| Crystal | Symmetry | System | Functional | Remark | Result | expt. |
|---|---|---|---|---|---|---|
| AlO3Sc | R3c, #161 | - | MACE-MPA-0 (machine-learned potential) | - | volume 10.0 Å³ per atom | AlO3Sc (Pnma): volume = 9.30 Å³/atom (293 K, diffraction) |
| 3R-S2W | R3m, #160 | atomically thin sheet, N = 3 layers | PET-OMat-S+D3(BJ) (machine-learned potential) | - | cleavage energy 0.54 J/m² | - |
| La3NbO14TaY3 | P1, #1 | - | SevenNet-0 (machine-learned potential) | - | shear modulus (Hill average) 64.81 GPa; Young's modulus (Hill average) 161.5 GPa; highest zone-centre vibration of the computed cell 810.1 cm⁻¹; energy of mixing from La3Y3Ta2O14 and La3Y3Nb2O14 in the Pm structure -0.078 meV/atom; Poisson's ratio (Hill average) 0.246; longitudinal speed of sound in a polycrystal 5.578 km/s | - |
| HfN | P63/mmc, #194 | neutral missing Hf atom, in the hafnium-rich limit, using a cell of 36 atoms | GGA-PBEsol | - | formation energy 4.01 eV | - |
| 1T-ZrTe2 | P-3m1 | Sb substituting for Te, 1 in 18 | r2SCAN+D3(BJ) | - | substitution energy 1.43 eV | - |
| ordered Sn0.5Si0.5O2 | Cmmm, #65 | +2% biaxial strain in the (001) plane, {001} in the parent tetragonal cell | GGA-PBEsol | - | lattice constant a 6.400 Å; lattice constant b 6.564 Å; lattice constant c 2.920 Å | - |
| AlIn5N4P2 | Cm, #8 | - | GGA-PBE | - | mean distance from P to its 4 nearest neighbours 2.483 Å | - |
| (110)-oriented CNb surface | F-43m, #216 | 5.1 Å thick | GGA-PBE | - | surface energy 1.93 J/m² | CNb (Fm-3m): mean surface energy = 2.35 J/m² |
| MoSi2-type AlCr2 | - | Al-site Si, 1-in-9 replacement | DFT-LDA | - | density of states within about 0.4 eV of the Fermi level 0.790 states/eV per atom | - |
| Al3GaSbAs3 | R3m | - | GGA-PBEsol | - | bulk modulus 66 GPa | - |
| Cs4H4O16S3Se | P1, #1 | - | GGA-PBEsol | - | density 3.469 g/cm³; mean distance to the nearest neighbour 1.582 Å; lattice constant a 5.844 Å; lattice constant b 8.224 Å; lattice constant c 9.996 Å; mean distance from S to its 4 nearest neighbours 1.496 Å | - |
| (001)-oriented rock-salt InN surface | - | 7.1 Å thick | PW91 | doubtful: it includes the strain energy of another functional's geometry | surface energy 0.74 J/m² | - |